Calculated properties

Formula, Space group, Method, Remark, Result, lab value
fcc cobalt monohydride, -, OFR2, -, maximum atomic magnetic moment μ_max 1.21 Bohr magnetons; J_s 1.15 T; magnitude of the spin polarization at the Fermi level 53 %; energy change from FM to the most stable non-FM ordering 127 meV per magnetic atom, "ordered moment 1.3 μB (powder, for Co)"
BaW2O6, Cmcm, HSE06, -, maximum atomic magnetic moment μ_max 0.22 Bohr magnetons; J_s 0.09 T, -
samarium neptunium oxide SmNpO4, "Fddd, #70", r2SCAN, 4f moments left out; the magnetic order is undecided, maximum atomic magnetic moment μ_max 1.81 Bohr magnetons; J_s 0.29 T, -
Mn3Al2Ge, Cmmm, r2SCAN, -, maximum atomic magnetic moment μ_max 3.24 Bohr magnetons; J_s 0.00 T; magnitude of the spin polarization at the Fermi level 0.00 %; energy change from FM to the most stable non-FM ordering -74 meV per magnetic atom, -